crystal & space group & functional & formation energy [eV/atom] & experiment \\
\hline
trigonal Cs$_3$As$_2$Cl$_9$ & P-3m1 & r2SCAN+rVV10 & -1.61 & - \\
orthorhombic LuCoB$_2$ & Pnma & r2SCAN & -0.57 & - \\
orthorhombic CsGa$_2$SnGe$_3$Te$_2$ & Amm2 & PBEsol & -0.26 & - \\
tetragonal Na$_2$Be$_2$AsP & P4mm & r2SCAN & -0.53 & - \\
LaRuSi2 & P21/m & r2SCAN & -0.88 & - \\
tetragonal InSnF$_5$ & P4 & r2SCAN+rVV10 & -2.63 & - \\
rock-salt YAs & Fm-3m & r2SCAN & -1.82 & formation enthalpy -324 kJ/mol (298 K, thermochemical tables) \\
orthorhombic Na$_2$PtTe$_2$ & Cmc2$_1$ & r2SCAN & -0.82 & - \\